Pt4GeSi (space group Pmmn) / r2SCAN meta-GGA (remark: doubtful: it includes the strain energy of another functional's geometry) / formation enthalpy: -0.33 eV atom⁻¹
hexagonal TaNbP₂ (space group No. 187) / PET-OMat-S (machine-learned potential) (remark: without LO-TO splitting) / highest phonon wavenumber at q = 0 (without LO–TO splitting): 407 cm-1
rhombohedral GeSi₃C₆ (space group No. 160), P = 2 GPa / rev-vdW-DF2 / V/N: 10.0 Å3/atom
tetragonal MnAu₂ (space group No. 139), P = 15 GPa / AM05 / net magnetization: 1.31 μ_B/atom [experiment: MnAu2 (tetragonal, I4/mmm) at ambient pressure: saturation moment per atom 1.16 μB (in a saturating field, field-induced ferromagnetic state, extrapolated to infinite field and 0 K, magnetization)]
rutile SnO₂, biaxially strained by +1.2% in the (001) plane / LAK / V/N: 12.4 Å3/atom [experiment: unstrained SnO2 (P42/mnm): volume 11.92 Å³/atom (diffraction)]
tetragonal SnSiO₄ (space group No. 82), at the lattice parameters of GeSiO₄ / DFT (PBEsol) (remark: doubtful) / computed min. direct gap: 3.694 eV
PdNb₂Te₆, two-dimensional crystal, biaxially strained in plane by +0.75% / r2SCAN meta-GGA / computed band gap: 0.00 eV
rhombohedral MgZnNBr (space group No. 160), P = 1 GPa / RPBE+D3 (remark: doubtful) / directional harmonic mean hole mass ⟨1/mh*⟩⁻¹: 0.641 m₀
hexagonal TaMoS₄ (space group No. 187), biaxially strained by +3% in the (0001) plane / PBE+D3(BJ) / length of lattice vector a: 3.323 Å / unit cell dimension c: 11.92 Å / ρ: 5.903 g/cm³ / average nearest-neighbor distance: 2.456 Å / shortest center-to-vertex distance in the Mo coordination polyhedron: 2.440 Å / longest Mo–X distance (X = first-shell neighbor): 2.440 Å
orthorhombic AuCuSn₂ (space group No. 58), biaxially strained by -1.5% in the (100) plane / PET-OMat-S (machine-learned potential) / E(ε) − E(0): 3.772 meV per atom / average in-plane stress (tensile positive): -1.960 GPa
monoclinic Sn₅SbAs₆ (space group No. 8), biaxially strained by +0.5% in the (100) plane / PET-OMAD-S (machine-learned potential) / E(ε) − E(0): 0.256 meV per atom / average in-plane stress (tensile positive): 0.328 GPa
trigonal Mg₈S₄Se₃Te (space group No. 156), biaxially strained by +0.75% in the (0001) plane / r2SCAN meta-GGA / E(ε) − E(0): 0.747 meV per atom / average in-plane stress (tensile positive): 0.687 GPa
Mg2SSe (space group R-3m) / PET-MAD-S 1.6 (machine-learned potential) / V/N: 19.1 Å3/atom
zinc-blende InP (space group F-43m), +2% biaxial strain in the (001) plane, other dimensions held / SCAN / electron effective mass m*: 0.04 m₀ [experiment: unstrained InP (zincblende, F-43m): electron mass 0.077 m_e (300 K)]
rhombohedral HfTa₃O₈ (space group No. 148), P = 1.5 GPa / DFT (PBEsol) / V/N: 10.7 Å3/atom
CoFe3 (space group P4/mmm), +1.5% biaxial strain in the (001) plane, other dimensions held / EAM (force field) / E(ε) − E(0): 6.022 meV per atom / average in-plane stress (tensile positive): 5.422 GPa